Simulation summary

| compound | symmetry | case | method | theoretical direct gap E<sub>g</sub>,dir [eV] | lab value |
|---|---|---|---|---|---|
| ordered Ga<sub>0.75</sub>Al<sub>0.25</sub>N | P3m1 | biaxial ε<sub>∥</sub> = -0.5%, (10-10) plane | GW (G₀W₀@PBE) | 3.658 | Ga0.75Al0.25N (alloy, P63mc): band gap 3.95 eV (film, 106 nm, 300 K, spectroscopic ellipsometry) |
| ordered In<sub>0.5</sub>Al<sub>0.5</sub>N | R-3m | - | PBE+SOC | 2.358 | In0.5Al0.5N (alloy, wurtzite, P63mc): optical gap 2.56 eV (film, sputtered on sapphire, degenerate n-type 10^20-10^21 cm-3, Burstein-Moss shifted) |